| formula | space group | system | theory | remark | result | experimental value |
|---|---|---|---|---|---|---|
| rock-salt RbF | Fm-3m | on the r2SCAN+rVV10 structure | r2SCAN | - | electronic permittivity 2.06 | electronic permittivity = 1.93 (square of refractive index) |
| jadarite (NaLiHSiB3O8) | - | - | RPBE | - | elastic constant C33 114 GPa; elastic constant C44 26.7 GPa; elastic constant C66 25.5 GPa | - |
| MgCu2-type LaAl2 | - | - | BLYP | - | bulk modulus 58 GPa | bulk modulus = 69 GPa |
| Th2S3 | Pnma | - | LDA | - | volume 22.0 Å³/atom | volume = 23.61 Å³/atom (diffraction) |
| L12 ZrRh3 | Pm-3m | - | r2SCAN | - | cohesive energy 6.24 eV per atom | - |
| chalcopyrite AgFeSe2 | - | - | r²SCAN-L | - | formation energy -0.27 eV/atom | - |
| PtPb | P63/mmc | - | revTPSS | - | formation energy -0.13 eV/atom | formation enthalpy = -69 kJ/mol, or -0.36 eV per atom (give or take 0.034, by direct synthesis calorimetry) |
| Re4Si7 | Cm | - | RPBE | - | lattice constant a 23.366 Å; lattice constant b 3.170 Å; lattice constant c 8.371 Å; cell angle β 92.82 degrees | - |
| UO | Fm-3m | - | HSE06+D3 | - | formation energy -2.52 eV/atom | - |
| phenakite (Be2SiO4) | - | - | LDA | - | static dielectric constant 6.0 | static permittivity = 6.22 |
| double perovskite Cs2NaFeCl6 | Fm-3m | - | RPBE | - | lattice constant a 10.856 Å | a = 10.34 Å (300 K, diffraction) |
| α-Co | P6_3/mmc | - | r2SCAN | - | magnetic moment 1.74 μB/atom | saturation moment per atom = 1.7 μB (bulk) |
| Ba2YInSe5 | Cmc2_1 | - | PBE | - | formation energy -1.65 eV/atom | - |
| ilmenite-type NiTiO3 | - | - | vdW-DF-cx | without LO-TO splitting | highest zone-center phonon 657 cm-1 | highest zone-centre phonon = 705 cm⁻¹ (powder, Raman spectroscopy) |
| monoclinic perovskite BiMnO3 | C2/c | - | BLYP | the highest of several in any direction | LO phonon at Γ 585 cm⁻¹ | - |
| C15 ScAl2 | Fd-3m | - | PBEsol | - | volume 17.8 Å³/atom | - |
| LiCu3TiS4 | P-43m | - | r²SCANh | - | volume 18.3 Å³/atom | - |
| Rb2Zn3(SeO3)4 | P2_1/c | - | MS2 | - | lattice constant a 14.043 Å; lattice constant b 7.176 Å; lattice constant c 14.845 Å; cell angle β 95.17 degrees | - |
| Rb(H2SeO3)(HSeO3) | P212121 | - | LAK | - | volume 13.7 Å³/atom | volume = 13.74 Å³/atom (diffraction) |
| Co2VGa | Fm-3m | - | r²SCAN+D4 | - | volume 11.6 Å³/atom | volume = 12.08 Å³/atom (diffraction) |
| rock-salt ThN | Fm-3m | - | LDA | - | formation energy -1.85 eV/atom | formation enthalpy = -391.2 kJ/mol (298 K) |
| MgZn2-type GdRu2 | - | - | B3LYP | - | lattice constant a 5.300 Å; lattice constant c 9.155 Å | a = 5.271, c = 8.904 Å (MgZn2 type) |
| delta-AlO(OH) | Pmn2_1 | - | r²SCAN+rVV10 | - | lattice constant a 2.828 Å; lattice constant b 4.213 Å; lattice constant c 4.702 Å | a = 2.83 Å (single crystal, 295 K, single-crystal X-ray diffraction, on the paper's own axes) |
| Fe2MnGa | Fm-3m | - | BLYP | in its own antiferromagnetic order | magnetic moment 0.00 μB/atom | - |
| diopside (CaMgSi2O6) | C2/c | - | revPBE | - | calculated band gap 4.92 eV | - |
| argyrodite-type Ag7AsS6 | - | - | r²SCAN+D4 | - | volume 20.3 Å³/atom | volume = 20.52 Å³/atom (diffraction) |
| alpha-SnSe | Pnma | - | RPBE | - | electronic permittivity 12.2 | electronic permittivity = 18 (single crystal, along b, 295 K, far-infrared reflectance) |
| BiTeCl | P63mc | on the r2SCAN+rVV10 structure | evGW0 | - | calculated least direct gap 2.21 eV | band gap = 0.7 eV (polar hexagonal layered, optical spectroscopy) |
| AlB2-type VB2 | - | - | optB86b-vdW | - | formation energy -0.76 eV/atom | formation enthalpy = -212.1 kJ/mol, or -0.7328 eV/atom (298 K, solute-solvent drop calorimetry) |
| ilmenite (FeTiO3) | - | - | RPBE | - | bulk modulus 151 GPa | bulk modulus = 170 GPa (ilmenite, 298 K) |
| CuAlTe2 | I-42d | structure from r2SCAN with the rVV10 vdW correction | DD-RSH-CAM with spin-orbit coupling | - | calculated band gap 2.33 eV | band gap = 2.06 eV |
| Hg7InS6Cl5 | P-1 | - | r²SCAN, corrected for spin-orbit coupling | - | formation energy -0.61 eV/atom | - |